Formula  Symmetry  System  lab value  Method  Remark  V/N [Å^3/atom]
Eu2H3Cl  P-3m1, no. 164  +1.6% biaxial strain parallel to (0001)  -  r²SCAN  -  16.1
Zn3Pt2Ga4  C2/m, no. 12  -  -  PET-OMat-S (machine-learned potential)  -  16.6
FeB  P-6m2  +0.75% uniaxial strain along [1-100]  unstrained FeB (Pnma): volume = 8.23 Å³/atom (300 K, diffraction)  LDA  -  7.8
Ga5NPAs3  P1  P1 order with 45% unlike pairs  -  HSE06  -  19.6
TlAuSe  Cmcm, no. 63  -  -  r²SCAN  -  29.6
HfVZr3S10  P3m1, no. 156  -  -  rev-vdW-DF2  -  21.2
vacancy-ordered double perovskite rubidium hexachloroplatinate  Fm-3m, no. 225  -  volume = 26.82 Å³/atom (diffraction)  r²SCAN+D3(BJ)-ATM  -  26.8
CaAuAs  P4/nmm  -  -  PBEsol  -  21.2
MnFe3Co3  Fmm2, no. 42  -1.2% uniaxial strain parallel to [010]  -  MACE-MPA-0 (machine-learned potential)  -  11.5
AuPd3  Cmmm, no. 65  external pressure of 3 GPa  -  optB88-vdW  -  15.8
La3Ni2Sn7  Cmmm, no. 65  -1.6% uniaxial strain parallel to [010]  -  PBEsol  -  23.8
PbCd2STe2  Imm2, no. 44  +1.5% biaxial strain parallel to (001)  -  r²SCAN  -  35.5
H8TiN2F6  P-3m1, no. 164  external pressure of 2 GPa  H8TiN2F6 (P-3m1) at ambient pressure: volume = 8.39 Å³/atom (diffraction)  r²SCAN+D3(BJ)  -  7.7
MnRhNiAl  Pmmm, no. 47  -  -  HSE06  doubtful: it relaxed to a cell whose proportions differ from the given one's by over 8%  13.2
Ba2CdN2  I4/mmm, no. 139  +0.5% uniaxial strain parallel to [110]  -  PBEsol  -  23.4
FeZnPb2O6  R3, no. 146  +3% uniaxial strain parallel to [0001]  -  r²SCAN  -  12.7